{"compound": "rhombohedral NaYS2 (sodium yttrium sulfide)", "space_group": "#166", "method": "DFT (PBEsol)", "cell parameter a [Å]": 3.934, "lattice parameter c [Å]": 19.75, "density [g/cm^3]": 3.312, "average nearest-neighbor distance ⟨dNN⟩ [Å]": 2.765, "shortest Y–neighbor distance in the first coordination shell [Å]": 2.722, "maximum first-shell bond length around yttrium [Å]": 2.722, "experimental value": "a = 3.968, c = 19.89 Å (α-NaFeO2 type, X-ray diffraction)"}
{"compound": "B2 AgCd", "system": "under an applied pressure of 1.5 GPa", "method": "DFT (PBEsol)", "cell parameter a [Å]": 3.291, "density [g/cm^3]": 10.27, "average nearest-neighbor distance ⟨dNN⟩ [Å]": 2.850, "shortest Ag–neighbor distance in the first coordination shell [Å]": 2.850, "maximum first-shell bond length around silver [Å]": 2.850, "dilatation ΔV/V [%]": -1.474, "experimental value": "AgCd (β', CsCl type, Pm-3m) at ambient pressure: a = 3.33 Å (298 K)"}
{"compound": "kotulskite (palladium monotelluride)", "system": "under biaxial strain of +1.5% in the (0001) plane", "method": "DFT (PBEsol)", "cell parameter a [Å]": 4.222, "lattice parameter c [Å]": 5.535, "density [g/cm^3]": 9.097, "average nearest-neighbor distance ⟨dNN⟩ [Å]": 2.785, "shortest Te–neighbor distance in the first coordination shell [Å]": 2.803, "maximum first-shell bond length around tellurium [Å]": 2.803, "experimental value": "unstrained PdTe (NiAs type, P63/mmc): a = 4.13, c = 5.66 Å (composition may deviate from nominal); unstrained PdTe (kotulskite, nickeline type, P63/mmc): density 9.18 g/cm³"}
{"compound": "A15 Nb3Ir", "method": "DFT (PBEsol)", "cell parameter a [Å]": 5.111, "density [g/cm^3]": 11.71, "average nearest-neighbor distance ⟨dNN⟩ [Å]": 2.631, "experimental value": "a = 5.134 Å (diffraction), density 11.52 g/cm³"}
{"compound": "2H-aluminum nitride", "system": "+2% [11-20] uniaxial strain", "method": "DFT (PBEsol)", "cell parameter a [Å]": 3.116, "lattice parameter c [Å]": 4.967, "density [g/cm^3]": 3.218, "average nearest-neighbor distance ⟨dNN⟩ [Å]": 1.895, "shortest N–neighbor distance in the first coordination shell [Å]": 1.895, "maximum first-shell bond length around nitrogen [Å]": 1.907, "experimental value": "unstrained AlN (2H, P63mc): density 3.26 g/cm³; unstrained AlN (wurtzite, P63mc): a = 3.112, c = 4.981 Å"}
{"compound": "tiemannite (mercury selenide)", "system": "under an applied pressure of 4 GPa", "method": "DFT (r2SCAN)", "cell parameter a [Å]": 6.055, "density [g/cm^3]": 8.365, "average nearest-neighbor distance ⟨dNN⟩ [Å]": 2.622, "shortest Hg–neighbor distance in the first coordination shell [Å]": 2.622, "maximum first-shell bond length around mercury [Å]": 2.622, "dilatation ΔV/V [%]": -6.536, "experimental value": "HgSe (tiemannite, F-43m) at ambient pressure: density 8.266 g/cm³; HgSe (zincblende, F-43m) at ambient pressure: a = 6.084 Å (298 K)"}
{"compound": "trigonal PbSb2O6 (lead metaantimonate)", "space_group": "#162", "method": "DFT (PBEsol)", "cell parameter a [Å]": 5.334, "lattice parameter c [Å]": 5.366, "density [g/cm^3]": 6.866, "average nearest-neighbor distance ⟨dNN⟩ [Å]": 2.070, "shortest Pb–neighbor distance in the first coordination shell [Å]": 2.555, "maximum first-shell bond length around lead [Å]": 2.555, "experimental value": "a = 5.3, c = 5.37 Å (PbSb2O6 type)"}
{"compound": "rock-salt lithium chloride", "system": "under an applied pressure of 5 GPa", "method": "DFT (PBEsol)", "cell parameter a [Å]": 4.877, "density [g/cm^3]": 2.428, "average nearest-neighbor distance ⟨dNN⟩ [Å]": 2.438, "shortest Cl–neighbor distance in the first coordination shell [Å]": 2.438, "maximum first-shell bond length around chlorine [Å]": 2.438, "dilatation ΔV/V [%]": -10.52, "experimental value": "LiCl (Fm-3m) at ambient pressure: a = 5.14 Å (298 K); LiCl (rock salt, Fm-3m) at ambient pressure: density 2.068 g/cm³ (295 K, X-ray density)"}
{"compound": "rhombohedral KYS2", "space_group": "#166", "system": "under biaxial strain of -1.5% in the (0001) plane", "method": "DFT (PBEsol)", "cell parameter a [Å]": 3.931, "lattice parameter c [Å]": 21.93, "density [g/cm^3]": 3.261, "average nearest-neighbor distance ⟨dNN⟩ [Å]": 2.823, "shortest S–neighbor distance in the first coordination shell [Å]": 2.720, "maximum first-shell bond length around sulfur [Å]": 2.720, "experimental value": "unstrained KYS2 (α-NaFeO2 type, R-3m): a = 4.022, c = 21.85 Å"}
{"compound": "orthorhombic NiB (nickel monoboride)", "space_group": "#63", "system": "under an applied pressure of 6 GPa", "method": "DFT (PBEsol)", "cell parameter a [Å]": 2.867, "unit-cell parameter b [Å]": 7.267, "lattice parameter c [Å]": 2.949, "density [g/cm^3]": 7.512, "average nearest-neighbor distance ⟨dNN⟩ [Å]": 1.923, "shortest Ni–neighbor distance in the first coordination shell [Å]": 2.067, "experimental value": "NiB (Cmcm): a = 2.925, b = 7.396, c = 2.966 Å (diffraction, on the paper's own axes); NiB (CrB type, Cmcm) at ambient pressure: density 7.13 g/cm³"}
{"compound": "hexagonal YGa2", "space_group": "#191", "system": "under an applied pressure of 1 GPa", "method": "DFT (r2SCAN)", "cell parameter a [Å]": 4.160, "lattice parameter c [Å]": 4.119, "density [g/cm^3]": 6.144, "average nearest-neighbor distance ⟨dNN⟩ [Å]": 2.656, "shortest Ga–neighbor distance in the first coordination shell [Å]": 2.402, "maximum first-shell bond length around gallium [Å]": 2.402, "experimental value": "YGa2 (P6/mmm) at ambient pressure: a = 4.211, c = 4.112 Å (diffraction)"}
{"compound": "cooperite (platinum(II) sulfide)", "method": "DFT (PBEsol)", "cell parameter a [Å]": 3.469, "lattice parameter c [Å]": 6.068, "density [g/cm^3]": 10.33, "average nearest-neighbor distance ⟨dNN⟩ [Å]": 2.304, "shortest Pt–neighbor distance in the first coordination shell [Å]": 2.304, "maximum first-shell bond length around platinum [Å]": 2.304, "experimental value": "a = 3.47, c = 6.11 Å (cooperite, 298 K, X-ray diffraction), density 10.254 g/cm³ (cooperite, 298 K, X-ray diffraction)"}